Li2MgSn [Fm-3m] by DFT-PBE => density 3.49 g/cm³, energy above competing phases 21 meV/atom, cohesive energy 2.31 eV/atom, states at Fermi level 0.23 per eV per atom
TbVO3 [#62] by DFT-HSE06 (remark: 4f moments left out) => net moment 0.00 μB/atom
Na2CrCl4 [Pbam] by DFT-PBE => net moment 0.57 μB/atom
BaMoF5 [#15] by DFT-PBEsol => net moment 0.00 μB/atom
KNbS2 [#187] by HSEsol => calculated least direct gap 1.64 eV, density 4.23 g/cm³
Cr3O8 [#147] by DFT-r2SCAN => net moment 0.00 μB/atom
BaZn2Ga2 [#139] by DFT-r2SCAN => density 6.18 g/cm³, energy above competing phases 20 meV/atom, cohesive energy 2.52 eV/atom, states at Fermi level 0.38 per eV per atom
potassium lutetium tetrafluoride (KLuF4) [#11] by DFT-r2SCAN => energy of formation -3.93 eV/atom
Ag7CuAs4O14Cl [#9] by DFT-r2SCAN => bulk modulus 68 GPa
LuSCl [#59] by DFT-r2SCAN => calculated band gap 3.26 eV
Tl2PbHgTe4 [C222] by r²SCAN+rVV10 => net moment 0.00 μB/atom
Hg2ThF6 [#72] by r²SCAN+rVV10 => calculated band gap 2.84 eV
EuIrBi [#62] by DFT-PBE => net moment 0.00 μB/atom
CNBr3 [#62] by HSE06+D3 => net moment 0.00 μB/atom
LuFeO3 [Cmcm] by r²SCANh => net moment 0.00 μB/atom; vs experiment: LuFeO3 (orthoferrite, Pnma): saturation moment per atom = 0.0108 μB (in a saturating field, weak ferromagnetic moment of canted antiferromagnet)
cesium neptunate (Cs2NpO4) [#139] by DFT-r2SCAN => largest atomic moment 0.93 μB, magnetisation 0.00 T, lead of parallel spins over the best other order -12 meV per magnetic atom
MnTcO4 [#30] by DFT-r2SCAN => largest atomic moment 2.42 μB, magnetisation 0.00 T, lead of parallel spins over the best other order -94 meV per magnetic atom
manganese ferrite (MnFe2O4) [#121] by r²SCAN+U (remark: the magnetic order is undecided) => largest atomic moment 4.00 μB, magnetisation 0.00 T, lead of parallel spins over the best other order -278.7 meV per magnetic atom; vs experiment: MnFe2O4 (Fd-3m): saturation magnetisation = 0.52 T (298 K); MnFe2O4 (spinel, Fd-3m): ordered moment = 4.6 μB (powder, for Mn, 4.2 K, mean over tetrahedral A site, about 81% Mn, rest Fe, neutron diffraction)
double perovskite Ca2NiWO6 by DFT-PBE => calculated band gap 1.43 eV
La2CuCoO6 [#148] by r²SCAN+rVV10 => largest atomic moment 2.49 μB
La2FeO5 [#36] by r²SCAN+U => volume 12.7 Å³/atom
UMo8 [#148] by DFT-PBE => energy of formation 0.05 eV/atom
CuCo3Ru4O12 [Im-3] by PBE+U => energy of formation -1.11 eV/atom
CsCu2F7 [P4/mmm] by DFT-r2SCAN => density 4.47 g/cm³, energy above competing phases 18 meV/atom, cohesive energy 3.43 eV/atom
bismuth orthoborate (BiBO3) [#14] by r²SCAN+rVV10 => volume 12.8 Å³/atom; vs experiment: volume = 13.07 Å³/atom (diffraction)
Mg2ScRuO6 [#1] by DFT-r2SCAN => largest atomic moment 1.58 μB, lead of parallel spins over the best other order -17 meV per magnetic atom
KBaCo2O4 [#82] by r²SCAN+U => energy of formation -1.75 eV/atom
AgFeOF2 [#51] by r²SCAN+U => energy of formation -1.72 eV/atom
rock-salt scandium arsenide [#225] by DFT-r2SCAN => shear modulus 61 GPa, Young's modulus 151 GPa
Ba2CaBiO6 [#225] by DFT-HSE06 => calculated band gap 0.00 eV
BaFeO3 [#160] by r²SCAN+U => net moment 0.00 μB/atom; vs experiment: BaFeO3 (cubic perovskite, Pm-3m): saturation moment per atom = 0.7 μB (powder, in a saturating field, magnetisation)
NiCoO3 [#146] by r²SCAN+rVV10 => largest atomic moment 1.30 μB, magnetisation 0.27 T, lead of parallel spins over the best other order 18 meV per magnetic atom